First-principles data

According to SCAN, RuCuTi2 (Fm-3m) has a density of states within about 0.2 eV of the Fermi energy of 0.703 states/eV per atom and an average band velocity magnitude at E_F of 3.245 10⁵ m/s.
At the GFN1-xTB (tight binding) level, B4NP2As (Pm) shows a V/N of 10.7 A^3/atom.
At the HSE level, FeZn (Pm-3m) shows a density of states within about 0.2 eV of the Fermi energy of 0.319 states/eV per atom, a spin polarization around the Fermi energy of -38.02 % and a largest local magnetic moment (spin contribution) of 3.273 Bohr magnetons.
According to RS-DDH, YSc2Ga2N5 (I4/mmm) has a calculated bandgap of 0.93 eV.
At the r²SCAN level, MAX-phase V2GaC (+2.4% uniaxial strain along [11-20]) shows a V/N of 11.9 A^3/atom.
According to r²SCAN, BaSr3ZnAu (Pmm2) has a V/N of 39.4 A^3/atom.
According to HSE, In3Al2P2Sb3 (R3m) has a V/N of 28.8 A^3/atom.
At the r²SCAN level, PdAlTe4 (C2/m) shows a formation enthalpy of -0.33 eV atom⁻¹.
According to HSE, Rb2LuGaBr5Cl (P1) (remark: doubtful) has a hole effective mass (harmonic mean over directions) of 0.849 m_0.
According to PET-OMAD-S (machine-learned potential), SnPbS4 (I422) has an excess enthalpy over a mechanical mixture of I4/mcm PbS2 and I4/mcm SnS2 of 0.630 meV per atom.
In the lab, FeGa (R-3m) shows a volume of 13.33 Å³/atom (diffraction). At the HSE level, FeGa (Cmcm) (remark: not the ground state) shows a V/N of 14.2 A^3/atom.
At the r²SCAN+D3(BJ)-ATM level, BaMg2P2O8 (R-3) shows a V/N of 11.9 A^3/atom.
According to MACE-MPA-0 (machine-learned potential), HfFeIrTl (F-43m) has a formation enthalpy of -0.11 eV atom⁻¹.
According to LDA, antiperovskite Ca3SnO (Pm-3m) (+0.75% biaxial strain in the (110) plane) has an E_strain of 1.028 meV per atom and a half-trace of the in-plane stress tensor (compression negative) of 1.054 GPa.
Experimentally, unstrained LaNbO4 (C2/c) has a static permittivity of 20 (ceramic, microwave frequency). At the r²SCAN level, fergusonite lanthanum niobate (C2/c) (-1.6% uniaxial strain along [001]) shows a total (electronic + ionic) dielectric constant of 23.8.
According to r²SCAN, Fr3OBr (P6_3/mmc) has a mass per unit volume of 6.239 g/cm^3, an avg. NN distance r_NN of 3.107 Å, a lattice parameter a of 8.068 Å, a c lattice constant of 7.223 Å and a mean bond length at the Br site for 12-fold coordination of 4.191 Å.
According to r²SCAN, K2InBiCl6 (R3) has a formation enthalpy of -1.58 eV atom⁻¹.
According to GGA-PBEsol, alpha-molybdenum monoboride (+0.8% biaxial strain in the (100) plane) (remark: without LO-TO splitting) has a maximum zone-center phonon frequency (no LO-TO splitting) of 679 cm^-1.
According to HSE, RbK2Ag3Sb2 (R-3m) has a calculated bandgap of 1.74 eV.
At the HSE level, Sn2Ge5C (R3m) shows a calculated bandgap of 0.00 eV.
At the MEAM (force field) level, PdCu2 (C2/m) (+2.4% uniaxial strain along [100], other dimensions held) (remark: without LO-TO splitting) shows a maximum zone-center phonon frequency (no LO-TO splitting) of 196 cm^-1.
According to r²SCAN, GaGe2Sb (I-42d) (at 1.5 GPa) has a relative volume change of -2.437 %.
According to r²SCAN+D3(BJ)-ATM, silver zinc tin sulfide (Pc) has a hole effective mass (harmonic mean over directions) of 0.422 m_0.
According to r²SCAN, BiAuTe2 (R-3m) has a V/N of 39.3 A^3/atom.
According to GGA-PBEsol, NaLaLi2Cl6 (R3) has a modulus of rigidity (Hill average) of 9.76 GPa, a VRH Young's modulus of 25.42 GPa, a stiffness matrix element C11 of 38.93 GPa, a stiffness matrix element C12 of 20.82 GPa, a stiffness matrix element C13 of 12.84 GPa and a stiffness matrix element C33 of 27.59 GPa.
At the GGA-PBEsol level, zirconium dialuminide (P6/mmm) shows a V/N of 17.7 A^3/atom.
At the GGA-PBEsol level, BeCd3Se2Te2 (Cmm2) shows a hole effective mass (harmonic mean over directions) of 0.548 m_0, a modulus of rigidity (Hill average) of 19.02 GPa, a VRH Young's modulus of 50.74 GPa, a Voigt-Reuss-Hill Poisson ratio ν_VRH of 0.334 and a longitudinal acoustic velocity (polycrystalline average) of 3.666 km/s.
At the GGA-PBEsol level, Ca3MgTe4 (P-43m) shows a polycrystalline transverse sound velocity of 1.080 km/s and a Debye temperature Θ_D from the average sound velocity of 106.5 K.
According to HSE06+BSE, SnC2N2Se2 (P-1) has an exciton binding energy (lowest direct state) of 0.426 eV and an energy of the lowest optically active exciton of 2.504 eV.
At the r²SCAN level, Sr2InO4 (I4/mmm) shows a V/N of 15.3 A^3/atom.
According to GGA-PBEsol, Sc6SiGeC2 (Fm-3m) (-0.8% biaxial strain in the (001) plane) has a density of states within about 0.2 eV of the Fermi energy of 0.451 states/eV per atom, an E_strain of 2.019 meV per atom and a half-trace of the in-plane stress tensor (compression negative) of -2.455 GPa.
At the r²SCAN level, MgCaO2 (R-3m) (on the lattice of MgCdO2) (remark: without LO-TO splitting) shows a maximum zone-center phonon frequency (no LO-TO splitting) of 546 cm^-1.